Crystal & Space group & Case & Theory & Remark & Magnetic moment per atom [μ_B/atom] & measured \\
\hline
tetragonal Nd2CoO4 & No. 139 & - & PBEsol & doubtful & 1.03 & - \\
orthorhombic CuCo2Sn2 & No. 51 & -0.8% biaxial strain in the (100) plane & TASK & - & 0.25 & - \\
tetragonal ZrTiV2Pd12 & No. 139 & - & r2SCAN-L & - & 0.18 & - \\
triclinic CuAs2O6 & No. 2 & -0.8% uniaxial strain along [010] & r2SCAN+D3(BJ) & - & 0.11 & - \\
orthorhombic IrCo5Ag2 & No. 38 & +1% uniaxial strain along [001] & r2SCAN & - & 1.35 & - \\
cubic Mn4Ir3PtSn4 & No. 215 & spins parallel & r2SCAN & - & 1.31 & - \\
LuCu2O4 & I41/a & +1% uniaxial strain along [001] & r2SCAN & - & 0.14 & - \\
cubic TiTaMn4 & No. 216 & - & LAK & doubtful & 0.91 & - \\
PtCuF4 & Immm & +3% uniaxial strain along [100] & r2SCAN & - & 0.11 & - \\
tetragonal TiMnIrRu & No. 131 & - & MS1 & - & 1.01 & - \\
tetragonal Mn2NiSn & No. 123 & - & PBEsol & - & 1.43 & Mn2NiSn (alloy, Fm-3m): saturation moment per atom 0.7 μB (3 K, SQUID M(H) extrapolated from 7 T to zero field) \\
monoclinic CuWO3F2 & No. 11 & at 16 GPa & CAM-B3LYP & - & 0.14 & - \\